First-principles data

Experiment gives unstrained GaN (P63mc) an electron mass of 0.22 m_e (300 K, experimental literature value). r2SCAN+D3(BJ)-ATM gives gallium nitride (biaxially strained by +1.5% in the (0001) plane, cell otherwise fixed) a mean electron effective mass of 0.17 electron masses.

rSCAN predicts that a sheet of ScSbSeTe₂ has an electron affinity of 4.29 eV.

GGA-PBEsol predicts that Mg3Al2N4 in C2/c (-2.25% biaxial strain in the (010) plane, other dimensions held) has a static dielectric constant of 13.8.

PET-OMAD-S (machine-learned potential) predicts that Zn₃SeTe₂ in I4/mmm has a volume of 21.4 Å³ per atom.

AM05 predicts that InNaO in P4/mmm has a density of states within about 0.2 eV of the Fermi level of 0.211 states/eV per atom and a mean Fermi velocity of 5.982 10⁵ m/s.

r²SCAN gives Ti₃C₂F in P4̄m2 a density of states within about 0.2 eV of the Fermi level of 0.748 states/eV per atom.

PET-OMat-S (machine-learned potential) gives YIn₇N₈ (yttrium indium nitride) in P4/mmm an elastic constant C44 of 115.1 GPa.

r²SCAN gives WMoO6 in P4mm (remark: doubtful: it includes the strain energy of another functional's geometry) a formation energy of -2.19 eV per atom.

PET-OMat-S+D3(BJ) (machine-learned potential) predicts that CdHgSTe in P3m1 (biaxially strained by +0.8% in the (0001) plane) has a lowest optical phonon at the zone centre (negative if imaginary) of 14.76 cm⁻¹.

Measurements on CsCl (Fm-3m) at ambient pressure find a volume of 43.24 Å³/atom (diffraction). DFT-LDA predicts that rock-salt cesium chloride in Fm3̄m (under an applied pressure of 6 GPa) has a volume of 31.6 Å³ per atom.

GGA-PBE predicts that MgMn₆Ga₃As₃ (magnesium manganese gallium arsenide) in P6̄m2 (biaxially strained by +2.4% in the (0001) plane) has a density of states within about 0.4 eV of the Fermi level of 0.569 states/eV per atom, a spin polarisation near the Fermi level of -20.25 %, a largest spin moment on one atom of 2.238 μB, an energy relative to the unstrained cell of 13.20 meV/atom and a mean in-plane stress, positive in tension of 5.741 GPa.

As measured, ZrP2 (Pnma) has a volume of 16.69 Å³/atom (diffraction). r²SCAN gives zirconium diphosphide in P6/mmm a volume of 16.4 Å³ per atom.

In experiments on BeSe (F-43m), the band gap is 4.2 eV. HSE06@PBE gives zinc-blende BeSe in F-43m a calculated band gap of 3.45 eV.

GGA-PBEsol gives Fe2CoCu in Cmmm (remark: doubtful) a density of states within about 0.2 eV of the Fermi level of 0.789 states/eV per atom.

GGA-PBE predicts that a sheet of TaMoSe₄ (tantalum molybdenum selenide) has a density of states within about 0.2 eV of the Fermi level of 0.581 states/eV per atom.

GGA-PBEsol gives the Mn-Sn compound MnSn in P2₁3 a net magnetic moment of 1.11 μB per atom.

GGA-PBE predicts that Si6C5Ge in Cm has a shortest distance from Si to its first shell of neighbours of 1.859 Å and a longest distance from Si to its first shell of neighbours of 2.028 Å.

As measured, unstrained Cu3Sn (Pmmn) has a volume of 14.05 Å³/atom (diffraction). GGA-PBEsol gives ε-Cu3Sn in Pmmn (-2.4% biaxial strain in the (001) plane) a volume of 13.7 Å³ per atom.

r²SCAN predicts that hexagonal tungsten carbide (biaxially strained by -4.5% in the (0001) plane, cell otherwise fixed) has a density of states within about 0.2 eV of the Fermi level of 0.137 states/eV per atom.

GGA-PBEsol gives Ta₅W₅N₁₂ (tantalum tungsten nitride) in P321 ([112̄0], [11̄00] shear strain component = +1.5%) a density of states within about 0.4 eV of the Fermi level of 0.338 states/eV per atom, an energy relative to the unstrained cell of 0.035 meV/atom and a shear stress of 1.194 GPa.

GGA-PBE predicts that ordered CdSe₀.₅Te₀.₅ in P4̄m2 has a density of 5.445 g/cm³, a mean distance to the nearest neighbour of 2.745 Å, a lattice constant a of 4.535 Å, a lattice constant c of 6.396 Å and a mean distance from the Cd site to its 4 nearest neighbours of 2.776 Å.

SevenNet-0 (machine-learned potential) gives CuInF₄ (copper indium fluoride) in R3̄m a lowest optical phonon at the zone centre (negative if imaginary) of 52.17 cm⁻¹.

DFT-LDA predicts that CdScS2Cl in P2/m (remark: doubtful) has a mean electronic relative permittivity of 8.734 and a long-wavelength refractive index (mean over directions) of 2.955.

optB88-vdW gives a sheet of In2SeS (+1.5% biaxial strain in its plane) a hole mass (harmonic mean over directions) of 3.205 m_e.

GGA-PBEsol gives In₄PAs₂Sb in Amm2 (+0.8% axial strain in the [010] direction) a calculated band gap of 0.00 eV.

GGA-PBE predicts that ZrSi₂C₂Sn in Imm2 has a density of states within about 0.2 eV of the Fermi level of 0.447 states/eV per atom.

GGA-PBE gives the Ir-Cu-Ti compound IrCu₂Ti in F4̄3m a calculated band gap of 0.00 eV.

When InS (Pnnm) is measured, the formation enthalpy is -33 kcal/mol (298 K). WC gives InS in I4/mcm (remark: doubtful: it includes the strain energy of another functional's geometry) a formation energy of -0.44 eV per atom.

GGA-PBEsol gives trirutile-type magnesium tantalate (-0.8% axial strain in the [001] direction) a mean transverse strain of 0.235 %.

GGA-PBE predicts that Al₅PAs₃Sb in Imm2 (biaxially strained by +1.2% in the (001) plane) has a longest distance from P to its first shell of neighbours of 2.445 Å and a strain normal to the (001) plane of -1.167 %.

r2SCAN+D3(BJ) gives AlCl3 in C2/m (+0.75% biaxial strain in the (001) plane) a calculated band gap of 5.81 eV.

Experiment gives MnV2O4 (Fd-3m) a saturation moment per atom of 0.293 μB (spinel, 4 K). GGA-PBEsol predicts that cubic MnV₂O₄ (remark: not the ground state) has a net magnetic moment of 1.21 μB per atom.